Computed values

cadmium copper oxide (CdCuO2) [P-4m2, tetragonal] by RPBE → volume per atom 13 A^3/atom
NbW4 [Fmmm], -2% uniaxial strain along [010] by PET-OMat-S (machine-learned potential) → volume per atom 16 A^3/atom
HfPdSi [Pnma] by r²SCAN+rVV10 → volume per atom 16 A^3/atom [expt.: volume 16.05 Å³/atom (diffraction)]
Ag-Sn compound AgSn2 [I4/mmm, tetragonal] by PBE → volume per atom 24 A^3/atom
gold aluminum oxide (AuAlO2) [R3m, rhombohedral], at 4.5 GPa by SevenNet-0 (machine-learned potential) → volume per atom 11 A^3/atom
tantalum niobium phosphide (TaNbP2) [Cm, monoclinic], +1.6% biaxial strain in the (010) plane by PBEsol → volume per atom 16 A^3/atom
SnSi4Ge5 [R3m], +0.8% uniaxial strain along [0001] by PET-OMAD-S (machine-learned potential) → volume per atom 23 A^3/atom
zirconium oxide (ZrO2) [C2/m, monoclinic] by PBEsol → volume per atom 15 A^3/atom [expt.: ZrO2 (P21/c): volume 11.72 Å³/atom (diffraction)]
lead zirconium hafnium oxide (Pb2ZrHfO6) [P4/mmm, tetragonal] by PET-OMAD-S (machine-learned potential) → volume per atom 14 A^3/atom
lead hafnium selenide (PbHf3Se8) [Cmmm, orthorhombic], +0.75% uniaxial strain along [010] by SevenNet-l3i5 (machine-learned potential) → volume per atom 28 A^3/atom
rubidium lithium barium selenide (RbLi2BaSe4) [I4mm, tetragonal] by LDA → volume per atom 24 A^3/atom
ScBN2 [P-6m2] by rev-vdW-DF2 → volume per atom 11 A^3/atom
cassiterite (SnO2) by revTPSS → volume per atom 12 A^3/atom [expt.: volume 11.92 Å³/atom (diffraction)]
indium gallium arsenide (InGa3As4) [Amm2, orthorhombic] by GFN1-xTB (tight binding) → volume per atom 24 A^3/atom
PdNiGeSi [P4mm, tetragonal], -1.6% biaxial strain in the (100) plane by PET-OMat-S (machine-learned potential) → volume per atom 14 A^3/atom
Hf5C2N3 [C2/m], -4.5% biaxial strain in the (001) plane by LDA → volume per atom 11 A^3/atom
barium zirconium titanium oxide (Ba2ZrTiO6) [P4/mmm, tetragonal] by PET-OMat-S (machine-learned potential) → volume per atom 14 A^3/atom
ScAl4BN6 [P3m1, trigonal] by PBEsol → volume per atom 10 A^3/atom
Sc2PCl2Br [P2/m, monoclinic] by r²SCAN+rVV10 → volume per atom 29 A^3/atom
hafnium titanium nitride (HfTiN2) [P4/mmm, tetragonal] by MACE-MPA-0 (machine-learned potential) → volume per atom 11 A^3/atom
aluminum gallium magnesium selenide (AlGaMgSe4) [R3m, rhombohedral] by LDA → volume per atom 23 A^3/atom
strontium palladium arsenide (SrPd2As2) [I4/mmm, tetragonal], at 8 GPa by PBE → volume per atom 19 A^3/atom
sodium molybdenum oxide (NaMoO2) [R-3m, rhombohedral] by PBEsol → volume per atom 10 A^3/atom
hafnium tungsten carbide (Hf4WC5) [R-3m, rhombohedral] by PBEsol → volume per atom 12 A^3/atom